ScRuPtSn (I-4m2) / PBEsol / Debye temperature Θ_D from the average sound velocity 352.5 K
Sc2GeO (P63/mmc) / PBEsol / electron-phonon resistivity at 300 K 35.0 μΩ·cm
Ba3Se2Te (P-3m1) / PET-OMat-S+D3(BJ) (machine-learned potential) / G_H 20.10 GPa / polycrystalline Young's modulus (Hill) 50.73 GPa / stiffness matrix element C11 60.51 GPa / stiffness matrix element C12 19.10 GPa / stiffness matrix element C13 26.89 GPa / stiffness matrix element C33 52.82 GPa
ZnLaPt (P4/nmm) / BLYP / near-Fermi-level density of states (DOS, window half-width ≈ 0.2 eV) 0.647 states/eV per atom
Ca2ZnWO6 (I4/m) / PBEsol (remark: doubtful: two programs disagree under PBEsol) / ε_s 74.1
La3Bi6SbAs2 (C2/m), +1% biaxial strain in the (010) plane, other dimensions held / r²SCAN / mean nearest-neighbour distance 3.262 angstrom / shortest bond length from As to its first coordination sphere 3.191 angstrom / first-shell As bond distance (max.) 3.653 angstrom
Be2PN3 (Cmc21), +1.5% uniaxial strain along [001] / rMS-RPBEl / E(ε) − E(0) 2.716 meV per atom / uniaxial stress (+ tensile, − compressive) 7.771 GPa
Fe5Ir (C2/m) / r²SCAN / magnetization M 2.43 μ_B/atom
LaPbSbO6 (P312) / MACE-MPA-0+D3(BJ) (machine-learned potential) / atomic volume 15.0 Å³/atom
MgCd5S4Se2 (Cm) / PBEsol / formation energy from the elements -0.73 eV/atom
InCl2Br (Cm) / PET-OMat-S+D3(BJ) (machine-learned potential) / maximum phonon frequency at Γ (simulation cell) 260.8 1/cm
Sn3Si5 (R3m) / GFN1-xTB (tight binding) / atomic volume 25.8 Å³/atom
Pb2Hg2STe3 (R3m) / PBEsol / atomic volume 36.5 Å³/atom
Heusler TiNi2Ga (Fm-3m) / HSE06 (remark: without LO-TO splitting) / highest optical phonon frequency at Γ 254 1/cm
Ta2Nb3HfC6 (P3m1), on the lattice of Ta2Nb3VC6 / optB88-vdW / near-Fermi-level density of states (DOS, window half-width ≈ 0.4 eV) 0.312 states/eV per atom
SnHfSi2O8 (C2/m) / r²SCAN+rVV10 / m_e* 0.43 m_e
Pb4Hg2Se5Te (P-3m1) / PBEsol / bulk modulus B_0 57 GPa
CsCaCO3F (P-6m2) / SCAN+rVV10 / atomic volume 15.9 Å³/atom [experimental value: CsCaCO3F (P-62m): volume = 16.19 Å³/atom (293 K, diffraction)]
ZrCu3S4 (I-42m) / PET-MAD-S 1.6 (machine-learned potential) / min. optical phonon freq. at Γ (imag. as negative) 66.21 1/cm
Pd3Al (P4/mbm) / PBEsol / atomic volume 14.3 Å³/atom
LaAuCu2 (R3m) / HSE06 / near-Fermi-level density of states (DOS, window half-width ≈ 0.2 eV) 0.513 states/eV per atom / average Fermi velocity 4.870 10⁵ m/s
GaGe2Bi (I-42d) / PBEsol / near-Fermi-level density of states (DOS, window half-width ≈ 0.2 eV) 0.109 states/eV per atom / G_H 26.25 GPa / polycrystalline Young's modulus (Hill) 67.29 GPa / stiffness matrix element C11 75.70 GPa / stiffness matrix element C12 39.00 GPa / stiffness matrix element C13 38.71 GPa
Cu2NiPbO4 (P2/m) / PBEsol (remark: not the ground state) / near-Fermi-level density of states (DOS, window half-width ≈ 0.2 eV) 0.205 states/eV per atom / near-E_F spin polarization 69.76 % / G_H 33.70 GPa / polycrystalline Young's modulus (Hill) 92.62 GPa / largest atomic spin magnetic moment 1.444 μ_B / Poisson's ratio (Hill) 0.374
titanium tritelluride (P21/m) / BEEF-vdW / atomic volume 28.9 Å³/atom
CaNiCN (P4/nmm) / MACE-MPA-0 (machine-learned potential) / min. optical phonon freq. at Γ (imag. as negative) 120.4 1/cm
La2Ge2Se (R-3m), at 4 GPa / PBEsol / near-Fermi-level density of states (DOS, window half-width ≈ 0.2 eV) 0.345 states/eV per atom
TiHfNbIr (F-43m) / SevenNet-0 (machine-learned potential) / G_H 9.59 GPa / polycrystalline Young's modulus (Hill) 28.29 GPa / stiffness matrix element C11 204.3 GPa / stiffness matrix element C12 187.2 GPa / stiffness matrix element C44 10.36 GPa / Poisson's ratio (Hill) 0.476
La2Cu2Al5Ga (Amm2) / PBEsol / near-Fermi-level density of states (DOS, window half-width ≈ 0.4 eV) 0.314 states/eV per atom / G_H 58.25 GPa / polycrystalline Young's modulus (Hill) 143.4 GPa / maximum phonon frequency at Γ (simulation cell) 339.9 1/cm / enthalpy of mixing ΔH_mix from the I4mm end members LaCuGa3 and LaCuAl3 -20.37 meV per atom / Poisson's ratio (Hill) 0.231
Cs2Sr2BiAs (P4mm) / PET-OMAD-S (machine-learned potential) / atomic volume 44.0 Å³/atom
ScYN2 (P-3m1) / evGW@r²SCAN / calculated smallest direct gap 1.439 eV
In5NP2As2 (R3m) / r²SCAN / atomic volume 24.7 Å³/atom
WIr (P4/nmm) / LDA / near-Fermi-level density of states (DOS, window half-width ≈ 0.2 eV) 0.689 states/eV per atom